Cs2SbBrCl4 (space group Cm) / HSE06 / theoretical min. direct gap 4.15 eV
La2Pt3Ge5 (space group Cmc21) / r²SCAN / ΔE_f -0.82 eV/atom
matlockite-type barium fluoride chloride (space group P4/nmm) / r²SCAN / ε_∞ (r2SCAN) 2.83
Mn3FeSe5 (space group P1) / HSE06 / maximum local magnetic moment 4.34 μB / magnetisation μ_0M 0.45 T
KBSe3 (space group Cc) / PBEsol / ΔE_f -0.53 eV/atom
NO3I (space group P-1) / r²SCAN+rVV10 / theoretical min. direct gap 2.23 eV
europous sulfate (space group R3m) / r²SCAN+U, with Eu²⁺ and U = 5 eV / lowest-lying empty 4f level position calculated with r2SCAN + Hubbard U 12.9 eV / top of the occupied 4f states (r2SCAN+U) 2.2 eV
ZrGeTe4 (space group Cmc21) / r²SCAN+rVV10 / compression modulus 28 GPa
V2TaC2 (space group P63/mmc), NSP calculation / r²SCAN / ΔE_f -0.54 eV/atom
indium monoiodide (space group Pm-3m) / AFQMC on cohesion (against r²SCAN+rVV10) / AFQMC correction to E_coh 0.04 eV/atom
ReCr2O6 (space group P-31m) / r²SCAN / maximum local magnetic moment 2.31 μB / magnetisation μ_0M 0.13 T / magnitude of the spin polarization at the Fermi level 100 % / E(lowest non-FM order) − E(FM) -82.1 meV per magnetic atom [measured: ReCr2O6 (P42/mnm): ordered moment = 1.63 μB (for Cr, 2 K, neutron powder diffraction)]
IrFeMn4 (space group P-1) / r²SCAN / ΔE_f -0.17 eV/atom
NiHg4 (space group Im-3m), no spin / r²SCAN+rVV10 / shear modulus G 37 GPa / Young's modulus E 96 GPa
Rb4PbBr6 (space group R-3c) / r²SCAN+rVV10 / magnetic moment 0.00 μB/atom
Ti3Zr2BSb3 (space group P63/mcm) / r²SCAN+rVV10 / cell volume per atom 18.3 A^3/atom
Cs2AgRhCl6 (space group P4/mmm) / r²SCAN+rVV10 / density 4.41 g/cm3 / decomposition energy ΔE_d (compound minus competing phases) 43 meV per atom / cohesive energy per atom 3.31 eV/atom / N(E_F) 0.25 per eV per atom